{"formula": "monoclinic Ba2BiO6Ta", "case": "+3% (010) biaxial strain, out-of-plane dimension fixed", "xc": "CAM-B3LYP", "calculated E_g^dir [eV]": 6.547, "experiment": "Ba2BiO6Ta (R-3): band gap 3.2 eV (film, 40 nm, optical absorption)"}
{"formula": "cubic InNi6O8", "sg": "Fm-3m, cubic", "xc": "DFT-r2SCAN", "net spin moment [Bohr magnetons per atom]": 0.1}
{"formula": "orthorhombic AsGa3InP3", "sg": "Amm2, orthorhombic", "xc": "DFT-PBEsol", "bulk modulus B [GPa]": 75}
{"formula": "triclinic AgMnO5P", "sg": "P-1, triclinic", "xc": "DFT-r2SCAN", "max. atomic spin moment m_s [Bohr magnetons]": 2.704}
{"formula": "rhombohedral PtS8Ti3", "sg": "R-3m, rhombohedral", "case": "biaxially strained by +3% in the (0001) plane", "xc": "HSE06+D3", "a [Å]": 6.963, "unit-cell parameter c [Å]": 17.70, "ρ [g/cm³]": 3.989, "average nearest-neighbor distance [Å]": 2.412, "shortest center-to-vertex distance in the S coordination polyhedron [Å]": 2.403, "distance from sulfur to the furthest atom in its first coordination sphere [Å]": 2.437}
{"formula": "PuSe2", "sg": "P4/nmm", "case": "+1.5% biaxial strain in the (001) plane, other dimensions held", "xc": "DFT-r2SCAN", "average DOS within approximately ±0.2 eV of the Fermi level [states/eV per atom]": 0.619, "spin polarization near the Fermi level [%]": 74.39, "max. atomic spin moment m_s [Bohr magnetons]": 5.014, "energy relative to the unstrained structure [meV per atom]": 5.598, "average of the two in-plane principal stresses (tension taken as positive) [GPa]": 2.661}
{"formula": "monoclinic F2HgMn", "sg": "C2/m, monoclinic", "xc": "DFT-PBEsol", "a [Å]": 15.89, "b [Å]": 3.300, "unit-cell parameter c [Å]": 5.764, "ρ [g/cm³]": 6.513, "average nearest-neighbor distance [Å]": 2.424, "conventional unit cell angle β [deg]": 98.02}
{"formula": "trigonal CeO6SbZr", "sg": "P312, trigonal", "xc": "SevenNet-l3i5 (machine-learned potential)", "bulk modulus B [GPa]": 111}
{"formula": "tetragonal Mg2Y3", "sg": "P4/mmm, tetragonal", "xc": "DFT (LDA)", "V/N [Å3/atom]": 26}
{"formula": "rhombohedral BaF6V", "sg": "R-3m, rhombohedral", "xc": "SevenNet-l3i5 (machine-learned potential)", "remark": "without LO-TO splitting", "top zone-centre optical mode [cm^-1]": 550}
{"formula": "trigonal CaCu2Se2", "sg": "P-3m1, trigonal", "case": "lattice fixed to that of CaCu2S2", "xc": "v2-sregTM", "calculated E_g^dir [eV]": 1.392}
{"formula": "trigonal Ga8HfMn3", "sg": "P3m1, trigonal", "case": "under an applied pressure of 1.5 GPa", "xc": "SevenNet-l3i5 (machine-learned potential)", "V/N [Å3/atom]": 16}
{"formula": "orthorhombic OSSr", "sg": "Imm2, orthorhombic", "xc": "DFT-HSE06", "calculated E_g^dir [eV]": 3.055}
{"formula": "Ga4TeS3", "sg": "C2/m", "case": "P1 order with 44% unlike pairs", "xc": "HSE06+D3(BJ)", "remark": "doubtful: it includes the strain energy of another functional's geometry", "energy per atom referenced to the Cm atomic arrangement [meV per atom]": -14.52}
{"formula": "cubic CoCu3", "sg": "Pm-3m, cubic", "xc": "PET-OMat-S (machine-learned potential)", "V/N [Å3/atom]": 12}
{"formula": "Ag3InGa2Se6", "sg": "I-4", "xc": "PET-MAD-S 1.6 (machine-learned potential)", "E_form [eV/atom]": -0.5}
{"formula": "Zr8C4O", "sg": "P-4m2", "case": "+1.5% biaxial strain in the (001) plane, other dimensions held", "xc": "WC", "average DOS within approximately ±0.4 eV of the Fermi level [states/eV per atom]": 0.561}
{"formula": "tetragonal AlMg2Zn", "sg": "P4mm, tetragonal", "xc": "DFT-r2SCAN", "ρ [g/cm³]": 3.186, "average nearest-neighbor distance [Å]": 2.820, "a [Å]": 3.007, "unit-cell parameter c [Å]": 8.125, "d_min(Zn–any atom) [Å]": 2.710}
{"formula": "trigonal Br7Nb3Te", "sg": "P3m1, trigonal", "xc": "TASK", "calculated E_g^dir [eV]": 1.110}
{"formula": "triclinic C14H10In2Cl4O4", "sg": "P-1, triclinic", "case": "lattice fixed to that of C14H10Al2Cl4O4", "xc": "DD-RSH-CAM+SOC", "calculated bandgap [eV]": 5.7}
{"formula": "trigonal CoFeMn2Ni2", "sg": "P3m1, trigonal", "xc": "DFT-PBEsol", "V/N [Å3/atom]": 11}
{"formula": "Ca2HgC3N6", "sg": "C2/m", "case": "on the lattice of Cd2HgC3N6", "xc": "DFT-r2SCAN", "average nearest-neighbor distance [Å]": 1.518, "average distance from the Ca site to its 6 nearest neighbors [Å]": 2.393}
{"formula": "hexagonal GaInN2Y4", "sg": "P-6m2, hexagonal", "xc": "MACE-MPA-0 (machine-learned potential)", "V/N [Å3/atom]": 20}
{"formula": "Co3Pd5", "sg": "P4/mmm", "case": "-3% biaxial strain in the (001) plane", "xc": "TM", "net spin moment [Bohr magnetons per atom]": 0.9}
{"formula": "HoAl2", "sg": "Fd-3m", "case": "+3.6% uniaxial strain along [001], other dimensions held", "xc": "DFT-PBEsol", "remark": "not the ground state", "average DOS within approximately ±0.2 eV of the Fermi level [states/eV per atom]": 5.576, "spin polarization near the Fermi level [%]": -88.85, "max. atomic spin moment m_s [Bohr magnetons]": 3.529, "energy relative to the unstrained structure [meV per atom]": 12.07, "uniaxial stress (tension positive) [GPa]": 5.011, "experiment": "unstrained HoAl2 (Fd-3m): ordered moment 8.6 μB (for Ho, polarized neutron diffraction)"}
{"formula": "rhombohedral iron platinum (FePt)", "sg": "R-3m, rhombohedral", "xc": "SCAN", "E_form [eV/atom]": -0.3, "experiment": "FePt (P4/mmm): formation enthalpy -46 kJ/mol (high-temperature direct synthesis calorimetry)"}
{"formula": "CuPbSeF", "sg": "P4/nmm", "xc": "DFT-PBEsol", "remark": "without LO-TO splitting", "top zone-centre optical mode [cm^-1]": 240}
{"formula": "orthorhombic Ni3Pd3Pt2", "sg": "Pmmm, orthorhombic", "xc": "SevenNet-l3i5 (machine-learned potential)", "remark": "without LO-TO splitting", "top zone-centre optical mode [cm^-1]": 240}
{"formula": "triclinic AsP2Sr", "sg": "P-1, triclinic", "case": "lattice fixed to that of BaAsP2", "xc": "DFT-r2SCAN", "arithmetic mean of the Voigt and Reuss shear moduli [GPa]": 17.72, "VRH-averaged elastic modulus E [GPa]": 44.21, "ν_H": 0.248, "polycrystalline P-wave velocity [km/s]": 3.842, "transverse elastic wave velocity in the polycrystal [km/s]": 2.225}
{"formula": "rhombohedral CdMgS4Zn2", "sg": "R3m, rhombohedral", "case": "+1.5% (0001) biaxial strain, out-of-plane dimension fixed", "xc": "DFT-r2SCAN", "average nearest-neighbor distance [Å]": 2.396, "shortest center-to-vertex distance in the Zn coordination polyhedron [Å]": 2.341, "distance from zinc to the furthest atom in its first coordination sphere [Å]": 2.416}
{"formula": "tetragonal Co3Fe5", "sg": "I4/mmm, tetragonal", "xc": "DFT-PBEsol", "transverse elastic wave velocity in the polycrystal [km/s]": 3.624, "elastic Debye temperature θ_D [K]": 540.4}
{"formula": "orthorhombic AgAl2AuS4", "sg": "P222_1, orthorhombic", "xc": "DFT (LDA)", "remark": "doubtful", "directional harmonic mean hole mass ⟨1/m_h*⟩⁻¹ [m_0]": 0.692}